DFT results

## InGa2AlSb4 (R3m), -1.5% uniaxial strain along [0001]
DFT (PBEsol) results
V/N: 30 Å3/atom

## rock-salt CaS (Fm-3m)
PET-OMat-S+D3(BJ) (machine-learned potential) results
V/N: 22 Å3/atom
experiment: volume 23.03 Å³/atom (diffraction)

## Mg2CdCaSe4 (Cm), +3% biaxial strain in the (001) plane
SevenNet-l3i5 (machine-learned potential) results
V/N: 30 Å3/atom

## Hf3NbN4 (C2/m)
DFT (PBE) results
V/N: 12 Å3/atom

## Ti2TaMoCo8 (P3m1)
EAM (force field) results
V/N: 13 Å3/atom

## ordered Ga0.75Al0.25P (P3m1), under uniaxial strain of -2% in the [0001] direction
MACE-MPA-0 (machine-learned potential) results
V/N: 21 Å3/atom

## Ta5Ge3 (I4/mcm), (001) biaxial strain, ε = -0.75%
DFT (PBE) results
V/N: 17 Å3/atom

## Sr2NaAsCl2 (P-6m2)
DFT (PBEsol) results
V/N: 29 Å3/atom